Computed values

CoPt in P4/mmm, fixed PdPt cell by DFT-PBEsol -> net magnetic moment μ 1.19 μB per atom; vs measured: unstrained CoPt (P4/mmm): net moment = 1.2 μB/atom